Within DFT-r2SCAN, Dy4NiZn (space group F-43m) is found to have a K_0 of 60 GPa.
BiInO2 (10-11) (space group P6_3/mmc) was studied in r2SCAN+rVV10, where its surface energy equals 0.95 J/m².
Within the RPA on a second structure type (on r2SCAN's orbitals), ZrPdSn (space group F-43m) is found to have a RPA total energy of the PbFCl-type polymorph relative to this structure of 138 meV/atom and an absolute energy difference with respect to the PbFCl-type polymorph in the random-phase approximation of 138 meV/atom.
Mn6FeZnN2 (space group P4/mmm) was studied in r2SCAN with spin-orbit coupling in second variation, where its orbital magnetic moment of the most magnetic atom (r2SCAN) equals 0.011 μ_B.
CaCoIn5 (space group P4/mmm) was studied in DFT-r2SCAN, where its V/N equals 22.6 Å³ per atom.
Rh4InAs3 (space group Pm) was studied in DFT-r2SCAN, where its V/N equals 16.3 Å³ per atom.
Ag3NbTe4 (space group P-43m) was studied in r2SCAN+rVV10, where its V/N equals 31.8 Å³ per atom.
Within DFT-r2SCAN, Nb2RuB2 (space group P4/mnc) is found to have a mass density of 8.64 g cm⁻³, an energy relative to competing phases of 32 meV/atom, a cohesive energy of the solid of 6.98 eV atom⁻¹ and a D(E_F) of 0.54 per eV per atom.
Within DFT-r2SCAN, AlSiTe3 (space group R-3) is found to have a K_0 of 22 GPa.
Within DFT-r2SCAN, ErRuGa3 (space group Pm-3m) is found to have a rigidity modulus of 66 GPa and an E of 168 GPa.
Within DFT-r2SCAN, a (10-14) slab of Ga2S3 (digallium trisulfide) (space group R-3c) is found to have a surface energy of 0.19 J/m².
Cr5GeB2 (space group I4/mcm) was studied in DFT-PBEsol, where its magnetization M equals 0.00 μB/atom.
GeSi7 (10-1) (space group P1) was studied in DFT-r2SCAN (remark: may be polar), where its surface energy equals 1.58 J/m².
When Ni3V2O8 (Cmce) is measured, the bulk modulus is 139 GPa (orthorhombic kagome staircase, 300 K, high-pressure synchrotron powder XRD). Ni3V2O8 (nickel orthovanadate) (space group Cmce) was studied in DFT-r2SCAN, where its K_0 equals 146 GPa.
Within r2SCAN+rVV10, the (021) surface of (C4H4N2)(C2I2) (space group P-1) is found to have a surface energy of 0.17 J/m².
spinel CdGa2O4 (space group Fd-3m) was studied in DFT-r2SCAN, where its ε_∞ (r2SCAN) equals 4.11.
B8O (space group Cm) was studied in diffusion Monte Carlo on cohesion (with LDA's fixed nodes, against r2SCAN), where its cohesive energy correction ΔE_coh from diffusion quantum Monte Carlo equals -0.14 eV atom⁻¹.
Within r2SCAN+rVV10, stibnite diantimony trisulfide (301) (space group Pnma) is found to have a surface energy of 0.28 J/m².
Within r2SCAN0, MgZrO3 (magnesium zirconium trioxide) (space group R3c) is found to have an E_form of -3.45 eV atom⁻¹.
Experiment gives K5Te3 (I4/m) a volume of 37.56 Å³/atom (diffraction). K5Te3 (space group I4/m) (compare: mixture) was studied in RPBE, where its volume calculated with the RPBE functional equals 42.16 Å³ per atom and its formation energy computed using the RPBE functional equals -0.957 eV atom⁻¹.
Ag2Al2Te3S (space group C2) was studied in DFT-HSE06, where its calculated band gap equals 2.16 eV.
B2 CoGa (space group Pm-3m) was studied in the RPA on formation and cohesion (on r2SCAN's orbitals), where its atomisation energy per atom within the random phase approximation (RPA) equals 3.74 eV atom⁻¹.
Within DFT-r2SCAN, Cr5Si (space group Cmmm) is found to have a maximum on-site magnetic moment of 2.23 μ_B, a saturation magnetisation μ_0M_s of 0.00 T, a modulus of the electron spin polarization P(E_F) of 0.00 % and a FM stabilisation energy against the most favourable competing order of -115 meV per magnetic atom.
Within DFT-r2SCAN, the (100) surface of Cs3Co2F9 (space group C2/c) is found to have a VBM depth below vacuum of 6.42 eV.